DFT results

r²SCAN run on dicalcium cuprate (Ca₂CuO₃), film with its surfaces parallel to the (001) planes, ~12 Å thick, outermost Ca replaced by Sr (remark: doubtful) finished: near-Fermi-level density of states (DOS, window half-width ≈ 0.2 eV) = 0.117 states/eV per atom
optB88-vdW run on AlCu₃, film with its surfaces parallel to the (111) planes, roughly 8 angstroms thick (remark: doubtful) finished: near-Fermi-level density of states (DOS, window half-width ≈ 0.2 eV) = 0.384 states/eV per atom
GGA-PBEsol run on β-tin silicon finished: near-Fermi-level density of states (DOS, window half-width ≈ 0.2 eV) = 0.352 states/eV per atom, average Fermi velocity = 12.63 10⁵ m/s
WC run on indium antimonide (InSb) in #59, (010) surface, 9.1 Å slab finished: near-Fermi-level density of states (DOS, window half-width ≈ 0.2 eV) = 0.714 states/eV per atom
LDA run on iron monoaluminide (FeAl), film with its surfaces parallel to the (110) planes, ~8 Å thick, outermost Al replaced by V (remark: doubtful) finished: near-Fermi-level density of states (DOS, window half-width ≈ 0.2 eV) = 0.880 states/eV per atom, spin polarization around the Fermi energy = -10.94 %, maximum atom-resolved spin moment = 1.519 μB
GGA-PBE run on Mo₃WSi₈ in #71, (010) surface, 7.9 Å slab finished: near-Fermi-level density of states (DOS, window half-width ≈ 0.2 eV) = 0.491 states/eV per atom
GGA-PBEsol run on NiFe in #187 finished: near-Fermi-level density of states (DOS, window half-width ≈ 0.2 eV) = 0.931 states/eV per atom, average Fermi velocity = 3.161 10⁵ m/s, spin polarization around the Fermi energy = -43.94 %, maximum atom-resolved spin moment = 2.372 μB; vs experiment: NiFe (alloy, Fm-3m): ordered moment = 2.6 μB (for Fe, neutron diffuse scattering)
GGA-PBE run on PbSi₄C₄Sn in #160, atomically thin sheet, 1 monolayer finished: near-Fermi-level density of states (DOS, window half-width ≈ 0.2 eV) = 0.164 states/eV per atom
PBE+D3(BJ) run on 1T-tantalum disulfide finished: near-Fermi-level density of states (DOS, window half-width ≈ 0.2 eV) = 0.465 states/eV per atom, average Fermi velocity = 5.599 10⁵ m/s
PW91 run on hafnium nitride (HfN) in #194, (101̄0) surface, 10.8 Å slab finished: near-Fermi-level density of states (DOS, window half-width ≈ 0.2 eV) = 0.362 states/eV per atom
GGA-PBEsol run on Nb₂AsP in #44, (010) surface, 5.1 Å slab finished: near-Fermi-level density of states (DOS, window half-width ≈ 0.2 eV) = 1.051 states/eV per atom
GGA-PBE run on Fe₂CoAg in #47, (110) surface, 6.4 Å slab finished: near-Fermi-level density of states (DOS, window half-width ≈ 0.2 eV) = 1.123 states/eV per atom, spin polarization around the Fermi energy = -63.58 %, maximum atom-resolved spin moment = 2.786 μB
r²SCAN run on TiNbAl6 in C2/m, (010) surface, 7.7 Å film finished: near-Fermi-level density of states (DOS, window half-width ≈ 0.2 eV) = 0.579 states/eV per atom
GGA-PBE run on TaNbC₂ in #123 finished: near-Fermi-level density of states (DOS, window half-width ≈ 0.2 eV) = 0.327 states/eV per atom, average Fermi velocity = 8.818 10⁵ m/s
GGA-PBEsol run on AgCoAl in #107, (100) surface, 7.2 Å slab finished: near-Fermi-level density of states (DOS, window half-width ≈ 0.2 eV) = 1.022 states/eV per atom
GGA-PBE run on SnGe in Imm2 (remark: doubtful) finished: near-Fermi-level density of states (DOS, window half-width ≈ 0.2 eV) = 0.060 states/eV per atom
r2SCAN+D3(BJ) run on TaRhTe₄ in #31, atomically thin sheet, 2-layer (remark: doubtful) finished: near-Fermi-level density of states (DOS, window half-width ≈ 0.2 eV) = 0.121 states/eV per atom
PW91 run on TiMoN₂, film with its surfaces parallel to the (101̄0) planes, ~7 Å thick, outermost N replaced by As finished: near-Fermi-level density of states (DOS, window half-width ≈ 0.2 eV) = 0.652 states/eV per atom
PBE+D3(BJ) run on FeS in P4/nmm, sheet, 3 layers (remark: doubtful) finished: near-Fermi-level density of states (DOS, window half-width ≈ 0.2 eV) = 0.530 states/eV per atom
r²SCAN run on D023 titanium trialuminide, (100) surface, 7.8 Å slab finished: near-Fermi-level density of states (DOS, window half-width ≈ 0.2 eV) = 0.572 states/eV per atom
GGA-PBE run on HfMoN₂ in #187 finished: near-Fermi-level density of states (DOS, window half-width ≈ 0.2 eV) = 0.636 states/eV per atom, average Fermi velocity = 2.794 10⁵ m/s
WC run on TiMoC₂ in #166, (112̄0) surface, 7.6 Å slab finished: near-Fermi-level density of states (DOS, window half-width ≈ 0.2 eV) = 0.576 states/eV per atom
GGA-PBE run on PtCuAl₃ in #156, (112̄0) surface, 4.2 Å slab finished: near-Fermi-level density of states (DOS, window half-width ≈ 0.2 eV) = 0.450 states/eV per atom
GGA-PBE run on PtNiSi₂ in #99, (110) surface, 4.6 Å slab finished: near-Fermi-level density of states (DOS, window half-width ≈ 0.2 eV) = 0.231 states/eV per atom
GGA-PBEsol run on 1T-LiTiS2 in P-3m1 finished: near-Fermi-level density of states (DOS, window half-width ≈ 0.2 eV) = 0.489 states/eV per atom, average Fermi velocity = 3.880 10⁵ m/s
GGA-PBEsol run on lanthanum monoxide (LaO) in #225, (110) surface, 9.0 Å slab finished: near-Fermi-level density of states (DOS, window half-width ≈ 0.2 eV) = 0.670 states/eV per atom
vdW-DF-cx run on CoGa₂ in #123 finished: near-Fermi-level density of states (DOS, window half-width ≈ 0.2 eV) = 0.468 states/eV per atom, average Fermi velocity = 4.909 10⁵ m/s
GGA-PBEsol run on Pt2Sn3 in P63/mmc, (0001) surface, 6.5 Å film (remark: doubtful) finished: near-Fermi-level density of states (DOS, window half-width ≈ 0.2 eV) = 0.446 states/eV per atom
GGA-PBEsol run on AlCu, film with its surfaces parallel to the (100) planes, ~11 Å thick, outermost Al replaced by Sn finished: near-Fermi-level density of states (DOS, window half-width ≈ 0.2 eV) = 0.287 states/eV per atom
GGA-PBEsol run on BaZn₂Sn₂, film with its surfaces parallel to the (100) planes, ~7 Å thick, outermost Ba replaced by Rb finished: near-Fermi-level density of states (DOS, window half-width ≈ 0.2 eV) = 0.459 states/eV per atom
GGA-PBEsol run on CoNiB in #46, (010) surface, 4.9 Å slab finished: near-Fermi-level density of states (DOS, window half-width ≈ 0.2 eV) = 1.040 states/eV per atom, spin polarization around the Fermi energy = -38.40 %, maximum atom-resolved spin moment = 1.162 μB
LDA run on Mn₂Fe₃ in #12 finished: near-Fermi-level density of states (DOS, window half-width ≈ 0.2 eV) = 1.637 states/eV per atom